Computed values

DFT (r2SCAN) run on Pb5SSeTe3 (R3m) finished: heat of formation = -0.57 eV per atom
PET-OMat-S (machine-learned potential) run on B6NP5 (Pmm2) finished: bulk modulus B0 = 169 GPa
HSEsol run on PbHg2Zn2Se5 (I-4m2) finished: V/N = 27.5 Å³/atom
MACE-MPA-0 (machine-learned potential) run on As2Ge (Pa-3) finished: frequency of the lowest Γ-point optical mode (negative values denote imaginary frequencies) = 60.00 cm-1
DFT (r2SCAN) run on Au4Cr (C2/m), +4.5% biaxial strain in the (001) plane finished: average DOS within approximately ±0.4 eV of the Fermi level = 0.409 states/eV per atom, highest zone-center phonon frequency of the computed cell = 185.4 cm-1, largest local spin magnetic moment μ_spin = 3.934 μ_B, strain energy Es = 27.98 meV atom⁻¹, mean in-plane normal stress in the tension-positive convention = 4.786 GPa [measured: unstrained Au4Cr (Au4X structure, I4/m): ordered moment = 3.2 μB (for Cr, literature magnetic measurement)]
DFT-LDA run on Al3Cu3S2Se4 (Cm) finished: theoretical bandgap = 0.00 eV
DFT (r2SCAN) run on Cs2WO2S2 (C2/c), -0.75% biaxial strain in the (001) plane (remark: without LO-TO splitting) finished: highest Γ-point phonon frequency = 904 cm-1
BEEF-vdW run on LaHfPd2 (P4/mmm) finished: heat of formation = -0.67 eV per atom
revTPSS run on Ti2MoGe2Si4 (C222) finished: V/N = 14.0 Å³/atom
r2SCAN+D3(BJ)-ATM run on Ag2Ba2Sc2SeTe5 (Amm2) finished: electron effective mass = 0.63 m_e
MS2 run on LaS4Sc3 (Pm-3m), -1.5% biaxial strain in the (001) plane finished: average DOS within approximately ±0.2 eV of the Fermi level = 0.539 states/eV per atom
hybrid DFT (HSE06) run on GeIrSi3V3 (R3), on the lattice of Co3IrGeSi3 finished: average DOS within approximately ±0.2 eV of the Fermi level = 0.302 states/eV per atom
DFT (PBEsol) run on CuLi2RbS2 (I4/mmm) finished: heat of formation = -1.00 eV per atom
optB88-vdW run on InNaTe2 (I-42d) finished: heat of formation = -0.60 eV per atom
SevenNet-l3i5 (machine-learned potential) run on CePdGa6 (P4/mmm) finished: heat of formation = -0.48 eV per atom
PET-MAD-S 1.6 (machine-learned potential) run on AgGa2SbSe2 (I-4m2) finished: heat of formation = -0.38 eV per atom
MS-B86bl run on C15b Cu4MgSn finished: average DOS within approximately ±0.2 eV of the Fermi level = 0.145 states/eV per atom
DFT (r2SCAN) run on Heusler Pd2ScSn, +3% uniaxial strain along [001], other dimensions held finished: ab-plane ρ × λ = 14.36 10⁻¹⁶ Ω m², c-axis resistivity–mean free path product = 13.64 10⁻¹⁶ Ω m², strain energy Es = 7.277 meV atom⁻¹, stress along the uniaxial loading direction (positive for tension) = 4.264 GPa
rVV10 run on HfSnS3Te (P3m1) finished: V/N = 25.7 Å³/atom
hybrid DFT (HSE06) run on Ge2H3KO5 (P1) finished: θD from the mean sound velocity = 305.2 K
LDA (VWN) run on Al3Ir2Sc (P6/mmm), on the lattice of YIr2Al3 finished: average DOS within approximately ±0.2 eV of the Fermi level = 0.586 states/eV per atom
r2SCAN+D3(BJ) run on SeTe2 (R3m), -3% biaxial strain in the (0001) plane finished: strain energy Es = 14.99 meV atom⁻¹, mean in-plane normal stress in the tension-positive convention = -2.711 GPa
PET-OMAD-S (machine-learned potential) run on CaAl3 (Fm-3m) finished: elastic stiffness coefficient c11 = 51.09 GPa, elastic stiffness coefficient c12 = 51.46 GPa, elastic stiffness coefficient c44 = 25.71 GPa
r2SCAN+D3(BJ)-ATM run on Al2PtSrZn (I4mm) finished: V/N = 20.0 Å³/atom